Formula & Symmetry & Case & experiment & Method & Remark & Result \\
\hline
TaTi3Si4 & Pmmm & Nb substituting for Ti (site 1 of 3), 1 in 12 & - & r²SCAN & - & near-Fermi-level density of states (DOS, window half-width ≈ 0.4 eV) 0.548 states/eV per atom \\
defect chalcopyrite zinc indium selenide & - & neutral vacant Zn site, (001)-oriented, in-plane biaxial strain of -1%, supercell size 35 atoms & - & HSE06 & doubtful & total spin magnetic moment of the cell 2 μB \\
In3GaN4 & P3m1 & O substituting for N (site 2 of 4), 1 in 16 & - & r²SCAN+rVV10 & - & theoretical E$_{LUMO}$ − E$_{HOMO}$ 0.000 eV \\
SbVSe$_4$ & - & nanosheet & - & PBEsol & - & magnetic moment per atom 0.0 μ_B/atom \\
InGa2Al2As5 & Cm & (010) surface, 6.2 Å film & - & PBE & - & mean nearest-neighbour distance 2.492 Å; film thickness (nucleus to nucleus) 4.834 Å; smallest interatomic separation 2.447 Å \\
Ge4Sn & Imm2 & - & - & PBEsol & - & atomic volume 25 A^3/atom \\
B$_2$SbAs & P$\bar{4}$m2 & - & - & PBE & - & crystal density 5.616 g/cm³; mean nearest-neighbour distance 2.160 Å; As–neighbour distance averaged over the 4 closest atoms 2.131 Å; Sb–neighbour distance averaged over the 4 closest atoms 2.250 Å \\
LiCu3 & I4/mmm & - & - & WC & - & theoretical VBM–CBM gap 0.0 eV \\
NbWS$_4$ & Cm & nanosheet, layer count 1 & - & RPBE & - & vacuum work function 5.8 eV \\
RhSn & P2$_1$3 & - & a = 5.131 Å (cubic chiral B20 (FeSi type), single crystal, 300 K, single-crystal X-ray diffraction) & PBEsol & - & lattice parameter along the a axis 5.127 Å; crystal density 10.92 g/cm³; mean nearest-neighbour distance 2.685 Å; smallest interatomic separation 2.685 Å \\
ZnBi2Se4 & - & As substituting for Se (next to 3 Zn) in a sheet, 6.25% As & - & PBEsol & - & vacuum work function 5.4 eV \\
Sn2ZnO3 & P21/m & sheet, 1 layer & - & PBE+D3(BJ) & - & valence band maximum below the vacuum level 5.2 eV \\
InGa$_5$N$_6$ & P31m & (10$\bar{1}$0) surface, slab thickness = 14.6 Å & - & PBEsol & - & theoretical VBM–CBM gap 1.5 eV \\
CoNiAl2 & Pmma & (100) surface, 4.0 Å film & - & PBEsol & - & vacuum work function 4.8 eV \\
YCl$_3$ (yttrium chloride) & C2/m & nanosheet, 2-layer stack & - & HSE06@PBE & - & valence band maximum below the vacuum level 9.3 eV \\
ordered InGa$_{0.5}$Al$_{0.5}$O$_3$ & R3 & neutral antisite In on the Al sublattice, relative to the pure elements, supercell of 40 atoms & - & PBE & doubtful & defect formation enthalpy ΔH$_f$ 3.8 eV \\
LiPd$_5$PtCd & P4/mmm & - & - & r²SCAN & - & near-Fermi-level density of states (DOS, window half-width ≈ 0.4 eV) 0.759 states/eV per atom; LiPt$_6$Cd–LiPd$_6$Cd mixing energy (P4/mmm endmembers as reference) -22.31 meV per atom \\
PbLi2Sn & Fm-3m & (110) surface, 5.0 Å film & - & PBEsol & - & vacuum work function 3.3 eV \\
VF$_4$ (vanadium tetrafluoride) & P2$_1$/c & nanosheet, 2-layer stack & - & LDA & - & highest spin magnetic moment among all atomic sites 1.068 μB \\
Si$_5$Ge$_2$C & P$\bar{4}$2m & - & - & r²SCAN+rVV10 & - & near-Fermi-level density of states (DOS, window half-width ≈ 0.4 eV) 0.060 states/eV per atom; Hill-averaged shear modulus G$_H$ 76.96 GPa; modulus of elasticity (Hill average) 187.0 GPa; Si$_5$Ge$_3$–Si$_5$C$_3$ mixing energy (P$\bar{4}$3m endmembers as reference) 146.5 meV per atom; Poisson's ratio ν$_H$ in the Hill approximation 0.215; estimated Vickers hardness (empirical correlation) 11.62 GPa \\
ordered HfS$_{0.5}$Se$_{0.5}$Te & Cm & - & - & rev-vdW-DF2 & doubtful: it includes the strain energy of another functional's geometry & formation energy -1.2 eV atom⁻¹ \\
InAs (indium arsenide) & P3m1 & O at the As position, 1/18 substitution & - & PBE+D3(BJ) & doubtful & total spin magnetic moment of the cell 0.420 μB; highest spin magnetic moment among all atomic sites 0.048 μB \\
chalcopyrite-type CuPN$_2$ & - & (110) surface, slab thickness = 6.2 Å & - & PBE+D3(BJ) & - & theoretical direct band gap 1.710 eV \\
TiNbN2 & P-6m2 & (11-20) surface, 8.9 Å film & - & rev-vdW-DF2 & doubtful: it includes the strain energy of another functional's geometry & γ$_{surf}$ 3.0 J/m^2 \\